Computed values

| Formula | Symmetry | System | Functional | Remark | Result | measured |
|---|---|---|---|---|---|---|
| DyGaO3 | No. 161 | - | GGA-PBE | - | theoretical E_gap 0.00 eV | - |
| rock salt InTe | - | -3% uniaxial strain along [001] | GGA-PBE | - | lowest optical phonon frequency at Γ (imaginary shown as negative) 64.31 cm^-1 | - |
| w-BN | No. 186 | -1% uniaxial strain along [1-100] | GGA-PBE | - | cell volume per atom 5.9 A^3/atom | unstrained BN (F-43m): volume 5.91 Å³/atom (diffraction) |
| Sn2ZrTiO6 | P4mm | - | GGA-PBE | - | formation energy per atom -2.41 eV atom⁻¹ | - |
| Ca2CrO6Sb | No. 11 | - | PBE+U | - | largest local magnetic moment (spin contribution) 2.900 μ_B | Ca2CrO6Sb (P21/c): ordered moment 2.564 μB (for Cr, 2 K, neutron powder diffraction) |
| ordered Ge0.75Sn0.25 | No. 164 | -0.8% biaxial strain in the (0001) plane | PBE0 | doubtful: the step to a band edge, which was taken from another method's bands, may not hold here | theoretical lowest direct band-gap energy E_dir 0.295 eV | - |
| Cu3Au-type MnNi3 | - | -0.5% biaxial strain in the (111) plane | GGA-PBE | doubtful: it includes the strain energy of another functional's geometry | E(ε) − E(0) 6.155 meV/atom | - |
| Co3Pd2 | No. 166 | +1.6% biaxial strain in the (001) plane, other dimensions held | GGA-PBEsol | - | ⟨dNN⟩ 2.532 Å; shortest bond length from Co to its first coordination sphere 2.408 Å; longest Co bond length in the first coordination shell 2.651 Å | - |